## AlPtMn₂ [I4/mmm]
r2SCAN meta-GGA results
V/N: 14.7 Å³ per atom

## Cu₅FeBaSb₂ [P4/mmm]
r2SCAN+rVV10 results
formation energy from the elements: -0.20 eV per atom

## MnRb₂Te₂ [Ibam]
DFT (PBE) results
V/N: 40.2 Å³ per atom
observed: volume = 39.08 Å³/atom (diffraction)

## Co₂FeO₄ (iron cobaltite) [I4₁/amd]
r2SCAN+U results
density: 5.43 g cm⁻³
decomposition energy (negative if stable): 81 meV per atom
density of states at the Fermi energy: 0.23 per eV per atom

## ZnPt₂Fe [I4/mmm]
r2SCAN meta-GGA results
V/N: 14.1 Å³ per atom

## Co₂NaO₄H [P-3m1]
r2SCAN meta-GGA results
density: 5.08 g cm⁻³
decomposition energy (negative if stable): 2 meV per atom
cohesive energy Ec: 4.44 eV per atom

## Rb₂NiF₆ (rubidium hexafluoronickelate(IV)) [Fm-3m]
DFT (PBE) results
formation energy from the elements: -2.23 eV per atom

## PtPdTa [Ama2]
r2SCAN meta-GGA results
theoretical bandgap energy: 0.00 eV

## InCrO3 [R3c]
DFT (PBEsol) results
density: 6.59 g cm⁻³

## AlNiLu [P-62m]
r2SCAN meta-GGA results
net magnetization: 0.00 μB/atom

## Pt₄KSi₃ [P4/mmm]
r2SCAN meta-GGA results
V/N: 17.0 Å³ per atom

## NaSbO₄H₂ [P2₁2₁2]
r2SCAN+rVV10 results
theoretical bandgap energy: 3.09 eV

## Sn₂Tl₂S₅ [C2/c]
r2SCAN with spin-orbit coupling results
valence-band-edge spin splitting calculated with r²SCAN: 0.000 meV
Rashba parameter at the VBM (r2SCAN): 0.00 eV Å
r²SCAN spin-splitting energy ΔE at the CBM: 0.000 meV
Rashba parameter at the conduction band minimum (r2SCAN): 0.00 eV Å
ΔE_valley (VBM, r2SCAN): 0.000 meV

## BeLiRbCl₄ [I-4]
DFT (PBE) results
formation energy from the elements: -1.76 eV per atom

## ScYSb [P4/nmm]
r2SCAN+rVV10 results
remark: the magnetic order is undecided
net magnetization: 0.11 μB/atom

## HgMgBr₂ [P-3m1]
r2SCAN+rVV10 results
formation energy from the elements: -1.21 eV per atom

## L12 GaPt₃ [Pm-3m]
r2SCAN meta-GGA results
density: 18.22 g cm⁻³
decomposition energy (negative if stable): 20 meV per atom
cohesive energy Ec: 5.43 eV per atom
density of states at the Fermi energy: 0.68 per eV per atom

## Mo₂W₃F₁₅ [R-3m]
r2SCAN+U results
density: 4.88 g cm⁻³
decomposition energy (negative if stable): 10 meV per atom

## AlO(OH) (aluminum oxyhydroxide) [P2₁2₁2₁]
r2SCAN meta-GGA results
formation energy from the elements: -2.46 eV per atom
observed: AlO(OH) (boehmite, Cmcm): formation enthalpy = -990.4 kJ/mol (298.15 K)

## FeVO3(OH) [Cc], transition: Néel
r2SCAN+U fit to orders results
T_N^MF (total-energy mapping): 367 K
θCW (fit to energies of magnetic configurations): -405 K

## CuCsF₅ [Immm]
r2SCAN meta-GGA results
valence-band-edge weight projected onto fluorine p orbitals: 70 %

## Sr₃Li₄Ge₂N₆ [C2/m]
r2SCAN meta-GGA results
formation energy from the elements: -0.69 eV per atom

## VCrO₃F [Amm2]
r2SCAN+U results
formation energy from the elements: -2.58 eV per atom

## PaTh₂O₆ [P-3m1]
HSE06 hybrid DFT results
V/N: 14.3 Å³ per atom

## MnNa₄O₂Te₂ [P4₂/mmc]
r2SCAN meta-GGA results
formation energy from the elements: -1.12 eV per atom

## CoLiCs₂Cl₆ [P-3m1]
r2SCAN+rVV10 results
density: 3.56 g cm⁻³
decomposition energy (negative if stable): -23 meV per atom
cohesive energy Ec: 3.41 eV per atom

## LiNbO₃ (lithium niobate) [I4/m]
r2SCAN meta-GGA results
density: 2.71 g cm⁻³
decomposition energy (negative if stable): 194 meV per atom
cohesive energy Ec: 5.91 eV per atom
observed: LiNbO3 (R3c): density = 4644 kg/m³ (single crystal, 277 K)

## Zn₃EuLiO₅ [R3m]
r2SCAN meta-GGA results
density: 5.76 g cm⁻³
decomposition energy (negative if stable): 73 meV per atom
cohesive energy Ec: 4.23 eV per atom

## Ni(OH)₂ (nickel hydroxide) [Cm]
r2SCAN+rVV10 results
formation energy from the elements: -1.14 eV per atom
observed: Ni(OH)2 (P-3m1): formation enthalpy = -529.7 kJ/mol (298 K)

## Cs₂MnBr₄ (cesium tetrabromomanganate(II)) [Cmc2₁]
r2SCAN+U+rVV10 results
theoretical smallest direct gap: 4.05 eV

## Rb2SbBrCl4 [P1]
r2SCAN meta-GGA results
ε∞ (r2SCAN): 3.07

## FeSc2O4(OH) [P3m1]
r2SCAN+rVV10 results
theoretical bandgap energy: 1.44 eV